First-principles data

According to r2SCAN, the (013) surface of Ca2NdMg4Ge4 (Imm2) has a surface energy of 0.90 J/m2. According to HSE06, PbLa2I2 (P-3m1) has a computed band gap of 0.45 eV. At the DFT code (r2SCAN) level, GaSb (dopant: Be, doping density: 10^20.53/cm³, growth: 700 °C at anion share 0.5) shows a log10 of the holes per cm³ of 20.53. At the vdW-DF3-opt2 level, CsSb4O6I (P6/mmm) shows a density of 4.95 g/cm³. According to RPBE, the Pd overlayer on Rh/Au(111) (+2% applied strain) has a d-band centre of -1.83 eV. According to r2SCAN+rVV10, Hf8Hg5C7 (R-3m) has an energy of formation of -0.82 eV/atom. According to r2SCAN, NiPtSb2 (P-3m1) has an energy of formation of -0.35 eV/atom. According to our DFT code (r2SCAN), a 4H-SiC crystal grown in hydrogen (10^−1 bar, 2100 °C, anion share 1) with Al incorporated at 10^20.25 cm⁻³ (remark: hydrogen from H2 or its compound with the anion, whichever gives it the lower chemical potential) has a log10 of the holes per cm³ of 19.90, an acceptor level of 0.160 eV and a supersaturation of -0.324 eV. According to HSE (33% exact exchange) defect energies in mass action, ZnSe (dopant: Li, doping density: 10^18.3/cm³, growth: 850 °C at anion share 1) (remark: in holes, at the solubility limit) has a log10 of the doping limit per cm³ of 18.15. At the PBEsol level, InAs on Ga2In2PAs3 at +0.25% strain, cation first shows a size of the barrier's strain of 4.15 %. According to r2SCAN+rVV10, scrutinyite (PbO2) has an energy of formation of -1.03 eV/atom. Measurements on it find a formation enthalpy of -265.8 kJ/mol (α, 298 K). According to r2SCAN, the (1 1 1) B2 LaIn surface has a surface energy of 0.91 J/m2. According to r2SCAN, KBaAg5Al5 (Amm2) has a net moment of 0.00 μB/atom. At the r2SCAN level, PtSi39 (I-4) shows a shear modulus of 49 GPa and a Young's modulus of 125 GPa. At the r2SCAN+rVV10 level, the (0 1 0) PICl4 surface (Pbcm) shows a semilocal ionisation energy of 5.56 eV and a semilocal electron affinity of 3.24 eV. According to r2SCAN, SrNiGe (Pnma) has a net moment of 0.00 μB/atom. At the r2SCAN level, Y4Sn2C (I4/mmm) shows a computed band gap of 0.00 eV. At the r2SCAN+rVV10 level, the (001) surface of Au3In (Pmmn) (another cut) shows a surface energy of 0.93 J/m2. According to r2SCAN, L21 Fe2TiSi has a Debye mean of the sound speeds of 5.50 km/s, a highest sound speed in any direction of 8.41 km/s, a lowest sound speed in any direction of 4.90 km/s, an acoustic impedance of a polycrystal of 57.7 MRayl and a least lattice thermal conductivity at 300 K by Cahill's model of 1.48 W/(m K). According to r2SCAN, the (0 0 1) BaCo2Ge2 surface (I4/mmm) (spin-restricted) has a work function of 1.50 eV. At the DFT code (r2SCAN) level, 40% ZnTe-alloyed CdTe:Li (N_Li = 10^18 cm⁻³, T_growth = 1000 °C, anion share = 1) (remark: in holes, at the solubility limit) shows a log10 of the doping limit per cm³ of 20.48. At the r2SCAN level, Ca4PtO6 (R-3c) shows a volume of 12.8 Å³/atom. In the lab, it shows a volume of 12.87 Å³/atom (296 K, diffraction). According to r2SCAN, GdRhAl4Si2 (P4/mmm) has a volume of 17.6 Å³/atom. At the VASP (PBEsol) level, Al Σ5(310) with Ni and Y shows a boundary energy of -0.715 J/m², a work of separation of 2.35 J/m² and a segregation energy of -1.02 eV per solute. At the r2SCAN+rVV10 level, Zr2Bi (I4/mmm) shows a largest atomic moment of 0.22 μB, a magnetisation of 0.00 T, a size of the spin polarisation at Fermi level of 0.0 % and a lead of parallel spins over the best other order of -6 meV per magnetic atom. According to PBE, Y3Pb (Pm-3m) has a net moment of 0.34 μB/atom. At the r2SCAN+rVV10 level, AlAsO4 (R32) shows a hole mass in the heaviest direction of 36.44 mₑ, a holes' distance to the next band at their edge of 0.07 eV, an electrons' least distance to the next band, among the states near their edge of 1.55 eV and a holes' least distance to the next band, among the states near their edge of 0.00 eV. At the r2SCAN level, ThRu2Si2 (I4/mmm) shows a volume of 17.3 Å³/atom. According to r2SCAN, RhAuAl2 (Fm-3m) has a density of 10.11 g/cm³, a cohesive energy of 4.65 eV/atom and a states at Fermi level of 0.361 per eV per atom. At the r2SCAN level, Sc2HCl (P3m1) (face: (0 0 1)) shows a mean surface energy of the equilibrium shape of 0.67 J/m², a share of the equilibrium shape on its main form of face of 28 %, a flatness of the equilibrium shape of 2.23, an elongation of the equilibrium shape of 1, a sphericity of the equilibrium shape of 0.85 and a formation energy of a 5 nm particle of -0.955 eV per atom. According to PBE, PtZn (Pm-3m) has a volume of 14.6 Å³/atom. As measured, PtZn (P4/mmm) has a volume of 14.40 Å³/atom (diffraction). At the r2SCAN+D4 level, Ge2SeS (P21/m) shows a net moment of 0.00 μB/atom.